{"compound": "MnFe2In", "space_group": "Fm-3m", "method": "HSE06", "density of states within about 0.2 eV of the Fermi level [states/eV per atom]": 0.422, "spin polarisation near the Fermi level [%]": -24.42, "largest spin moment on one atom [μB]": 4.082}
{"compound": "SrAgO2", "space_group": "P4/mmm", "method": "r2SCAN", "density of states within about 0.2 eV of the Fermi level [states/eV per atom]": 0.152, "mean Fermi velocity [10⁵ m/s]": 8.434, "Drude plasma energy (mean over directions) [eV]": 4.527, "Drude plasma energy (in the basal plane) [eV]": 5.522, "Drude plasma energy (along c) [eV]": 0.692, "resistivity times mean free path, ρλ (mean over directions) [10⁻¹⁶ Ω m²]": 21.53}
{"compound": "Zr₂HfIn₃", "space_group": "#123", "method": "PBEsol", "density of states within about 0.2 eV of the Fermi level [states/eV per atom]": 0.640, "shear modulus (Hill average) [GPa]": 56.24, "Young's modulus (Hill average) [GPa]": 143.3, "elastic constant C11 [GPa]": 181.7, "elastic constant C12 [GPa]": 54.55, "elastic constant C13 [GPa]": 80.14}
{"compound": "La2O", "space_group": "P4/mmm", "method": "WC", "density of states within about 0.2 eV of the Fermi level [states/eV per atom]": 0.941, "mean Fermi velocity [10⁵ m/s]": 4.237}
{"compound": "NbRu₃", "space_group": "#139", "system": "in the unit cell of NbAl₃", "method": "optB88-vdW", "density of states within about 0.2 eV of the Fermi level [states/eV per atom]": 1.335, "mean Fermi velocity [10⁵ m/s]": 3.674}
{"compound": "TiFeB₂", "space_group": "#38", "method": "SCAN", "density of states within about 0.2 eV of the Fermi level [states/eV per atom]": 0.247, "mean Fermi velocity [10⁵ m/s]": 3.232, "spin polarisation near the Fermi level [%]": 31.00, "largest spin moment on one atom [μB]": 2.118}
{"compound": "Hf2InC MAX phase", "space_group": "P63/mmc", "system": "at 4 GPa", "method": "TPSS", "density of states within about 0.2 eV of the Fermi level [states/eV per atom]": 0.243}
{"compound": "rock salt tantalum carbide", "space_group": "#225", "experimental value": "plasma energy = 7.9 eV (fit to optical phase data)", "method": "N12", "density of states within about 0.2 eV of the Fermi level [states/eV per atom]": 0.304, "mean Fermi velocity [10⁵ m/s]": 9.707, "Drude plasma energy (mean over directions) [eV]": 8.392, "resistivity times mean free path, ρλ (mean over directions) [10⁻¹⁶ Ω m²]": 6.866}
{"compound": "D019 Ti₃Sn", "space_group": "#194", "method": "optB88-vdW", "density of states within about 0.2 eV of the Fermi level [states/eV per atom]": 1.131}
{"compound": "Lu₅In", "space_group": "#123", "method": "HISS", "density of states within about 0.2 eV of the Fermi level [states/eV per atom]": 1.055}
{"compound": "HfVSe₂Te₂", "space_group": "#10", "method": "LDA", "density of states within about 0.2 eV of the Fermi level [states/eV per atom]": 0.622, "spin polarisation near the Fermi level [%]": 27.88, "largest spin moment on one atom [μB]": 0.596}
{"compound": "YRuP", "space_group": "#189", "method": "PBEsol", "density of states within about 0.2 eV of the Fermi level [states/eV per atom]": 0.298, "shear modulus (Hill average) [GPa]": 90.27, "Young's modulus (Hill average) [GPa]": 228.8, "elastic constant C11 [GPa]": 267.6, "elastic constant C12 [GPa]": 101.4, "elastic constant C13 [GPa]": 113.7}
{"compound": "Cd4S3Se", "space_group": "I4/mmm", "method": "PBEsol", "density of states within about 0.2 eV of the Fermi level [states/eV per atom]": 0.198}
{"compound": "rock salt hafnium carbide", "space_group": "#225", "system": "+1% [110] uniaxial strain", "method": "PBEsol", "density of states within about 0.2 eV of the Fermi level [states/eV per atom]": 0.144, "Drude plasma energy (mean over directions) [eV]": 3.546, "resistivity times mean free path, ρλ (mean over directions) [10⁻¹⁶ Ω m²]": 26.79, "energy relative to the unstrained cell [meV/atom]": 1.623, "uniaxial stress, positive in tension [GPa]": 4.321}
{"compound": "SnCGeSi5", "space_group": "Pmm2", "system": "+4.5% shear strain between [001] and [010]", "method": "PBEsol", "density of states within about 0.2 eV of the Fermi level [states/eV per atom]": 0.094, "energy relative to the unstrained cell [meV/atom]": 7.642, "shear stress [GPa]": 2.870}
{"compound": "TiRhCuGa", "space_group": "F-43m", "system": "on the lattice of TiRhCuSn", "method": "revTPSS", "density of states within about 0.2 eV of the Fermi level [states/eV per atom]": 0.850, "mean Fermi velocity [10⁵ m/s]": 2.746, "largest spin moment on one atom [μB]": 0.000}
{"compound": "NbWSiP", "space_group": "#44", "method": "r2SCAN+D3(BJ)-ATM", "density of states within about 0.2 eV of the Fermi level [states/eV per atom]": 0.164, "mean Fermi velocity [10⁵ m/s]": 3.795}
{"compound": "ScTiNi2", "space_group": "P4/mmm", "method": "r2SCAN+rVV10", "density of states within about 0.2 eV of the Fermi level [states/eV per atom]": 0.856, "mean Fermi velocity [10⁵ m/s]": 3.616}
{"compound": "AgCu2Bi", "space_group": "Pmmn", "system": "on the lattice of InCu2Bi", "method": "r2SCAN+SOC", "density of states within about 0.2 eV of the Fermi level [states/eV per atom]": 0.429}
{"compound": "ZrHf₂Se₄Te₂", "space_group": "#156", "system": "in the unit cell of ZrPt₂Se₄Te₂", "method": "TM", "density of states within about 0.2 eV of the Fermi level [states/eV per atom]": 0.215}
{"compound": "Ni₂InSn", "space_group": "#63", "method": "HSE06", "density of states within about 0.2 eV of the Fermi level [states/eV per atom]": 0.211}
{"compound": "MnRh2Al3", "space_group": "P4/mmm", "system": "+2% biaxial strain in the (110) plane", "method": "LDA", "density of states within about 0.2 eV of the Fermi level [states/eV per atom]": 0.347, "spin polarisation near the Fermi level [%]": -8.98, "largest spin moment on one atom [μB]": 2.252}
{"compound": "MgCdMo2N4", "space_group": "P-3m1", "method": "optB88-vdW", "density of states within about 0.2 eV of the Fermi level [states/eV per atom]": 0.077}
{"compound": "Hf₄RhCu", "space_group": "#123", "system": "in the unit cell of Hf₄RhAu", "method": "LDA+SOC", "density of states within about 0.2 eV of the Fermi level [states/eV per atom]": 0.619}